DFT results

Compound; Symmetry; Case; Theory; Result; experiment
Sr2MnFeO6; Fm-3m, No. 225; -; r²SCAN; "volumetric mass density 5.68 g/cm^3; energy above the convex hull of competing phases 34 meV atom⁻¹; crystal binding energy relative to isolated atoms 5.27 eV atom⁻¹; Fermi-level density of states 0.10 per eV per atom"; -
AcRh; Fm-3m, No. 225; -; r2SCAN+rVV10; "volumetric mass density 10.35 g/cm^3; crystal binding energy relative to isolated atoms 5.42 eV atom⁻¹; Fermi-level density of states 0.088 per eV per atom"; -
HfReSi2; Pbam, No. 55; -; r²SCAN; "volumetric mass density 11.35 g/cm^3; energy above the convex hull of competing phases 57 meV atom⁻¹; crystal binding energy relative to isolated atoms 6.43 eV atom⁻¹; Fermi-level density of states 0.48 per eV per atom"; -
CaLu2Cu3Si3; P-6m2, No. 187; -; r²SCAN; "volumetric mass density 6.73 g/cm^3; energy above the convex hull of competing phases 1 meV atom⁻¹; crystal binding energy relative to isolated atoms 4.65 eV atom⁻¹; Fermi-level density of states 0.31 per eV per atom"; -
ThOSe (thorium oxyselenide); P4/nmm, No. 129; -; r²SCAN; "volumetric mass density 9.41 g/cm^3; energy above the convex hull of competing phases -98 meV atom⁻¹; crystal binding energy relative to isolated atoms 6.98 eV atom⁻¹"; density 9.49 g/cm³ (PbFCl type, X-ray density, X-ray diffraction)
gamma-titanium aluminide; P4/mmm, No. 123; -; r²SCAN; "volumetric mass density 3.87 g/cm^3; energy above the convex hull of competing phases -21 meV atom⁻¹; crystal binding energy relative to isolated atoms 4.58 eV atom⁻¹; Fermi-level density of states 0.78 per eV per atom"; "TiAl (L1_0, P4/mmm): cohesive energy 4.51 eV per atom; TiAl (γ, P4/mmm): density 3.83 g/cm³"
HgI2; C2/m; no spin; rev-vdW-DF2; volumetric mass density 6.33 g/cm^3; HgI2 (α (red, tetragonal), P42/nmc): density 6.28 g/cm³
Sr2Zn2O2SeS; P3m1, No. 156; -; r²SCAN; "volumetric mass density 4.68 g/cm^3; energy above the convex hull of competing phases 3 meV atom⁻¹; crystal binding energy relative to isolated atoms 4.24 eV atom⁻¹"; -
Ba2IrTaO6; Fm-3m, No. 225; -; r²SCAN; "volumetric mass density 9.24 g/cm^3; energy above the convex hull of competing phases 15 meV atom⁻¹; crystal binding energy relative to isolated atoms 6.29 eV atom⁻¹"; -
Zr2Ga6H; Amm2, No. 38; -; r²SCAN; "volumetric mass density 7.12 g/cm^3; crystal binding energy relative to isolated atoms 3.81 eV atom⁻¹; Fermi-level density of states 0.158 per eV per atom"; -
CsYRu4As4; P4/mmm, No. 123; -; GGA-PBE; "volumetric mass density 7.14 g/cm^3; energy above the convex hull of competing phases 16 meV atom⁻¹; crystal binding energy relative to isolated atoms 4.93 eV atom⁻¹; Fermi-level density of states 0.45 per eV per atom"; -
ReB2-type tungsten diboride; P6_3/mmc, No. 194; -; r²SCAN; "volumetric mass density 11.93 g/cm^3; energy above the convex hull of competing phases -33 meV atom⁻¹; crystal binding energy relative to isolated atoms 7.15 eV atom⁻¹; Fermi-level density of states 0.11 per eV per atom"; WB2 (phase not stated): density 13 g/cm³
Pa2NiIn4Te2; I-4m2, No. 119; -; r²SCAN; "volumetric mass density 8.99 g/cm^3; energy above the convex hull of competing phases 138 meV atom⁻¹; crystal binding energy relative to isolated atoms 3.90 eV atom⁻¹; Fermi-level density of states 0.76 per eV per atom"; -
BaZn2; Imma, No. 74; -; r²SCAN; "volumetric mass density 5.77 g/cm^3; energy above the convex hull of competing phases 27 meV atom⁻¹; crystal binding energy relative to isolated atoms 1.86 eV atom⁻¹; Fermi-level density of states 0.53 per eV per atom"; -
Lu2Cu5Zn2S8; Pm, No. 6; -; GGA-PBEsol; "volumetric mass density 5.74 g/cm^3; Fermi-level density of states 0.15 per eV per atom"; -
Na2Au; I4/mcm, No. 140; -; r²SCAN; "volumetric mass density 5.39 g/cm^3; energy above the convex hull of competing phases -13 meV atom⁻¹; crystal binding energy relative to isolated atoms 2.14 eV atom⁻¹; Fermi-level density of states 0.29 per eV per atom"; -
Sc2O3 (scandium oxide); R-3c, No. 167; -; r²SCAN; "volumetric mass density 3.92 g/cm^3; energy above the convex hull of competing phases 37 meV atom⁻¹; crystal binding energy relative to isolated atoms 7.14 eV atom⁻¹"; Sc2O3 (Ia-3): density 3.84 g/cm³ (ceramic, 298 K), cohesive energy 7.03 eV per atom (with the zero-point motion left in, extrapolated to 0 K, from enthalpies of formation and atomisation)
hexagonal nickel antimonide; -; -; r2SCAN+rVV10; "volumetric mass density 8.85 g/cm^3; crystal binding energy relative to isolated atoms 4.13 eV atom⁻¹; Fermi-level density of states 0.42 per eV per atom"; density 8.23 g/cm³ (breithauptite, specific gravity)
palmierite-type strontium orthovanadate; -; -; r2SCAN+rVV10; "volumetric mass density 4.54 g/cm^3; energy above the convex hull of competing phases -109 meV atom⁻¹; crystal binding energy relative to isolated atoms 6.14 eV atom⁻¹"; -
LuCoO3 (lutetium cobaltite); P2_1/m, No. 11; -; r2SCAN+U; "volumetric mass density 8.58 g/cm^3; energy above the convex hull of competing phases -6 meV atom⁻¹"; -
KBr; Pm-3m; -; r²SCAN; "volumetric mass density 3.14 g/cm^3; energy above the convex hull of competing phases 52 meV atom⁻¹; crystal binding energy relative to isolated atoms 3.03 eV atom⁻¹"; "KBr (Fm-3m): cohesive energy 3.05 eV per atom; KBr (NaCl type, Fm-3m): density 2.75 g/cm³ (293 K, X-ray)"
BaPt2; Fd-3m; -; r²SCAN; "volumetric mass density 13.74 g/cm^3; energy above the convex hull of competing phases -45 meV atom⁻¹; crystal binding energy relative to isolated atoms 5.32 eV atom⁻¹; Fermi-level density of states 0.48 per eV per atom"; -
BeCN2; P21/c; -; r2SCAN+rVV10; "volumetric mass density 2.72 g/cm^3; energy above the convex hull of competing phases -105 meV atom⁻¹; crystal binding energy relative to isolated atoms 5.94 eV atom⁻¹"; -
ThAuAs; Pnma; -; r2SCAN+rVV10; "volumetric mass density 12.24 g/cm^3; crystal binding energy relative to isolated atoms 5.29 eV atom⁻¹; Fermi-level density of states 0.33 per eV per atom"; -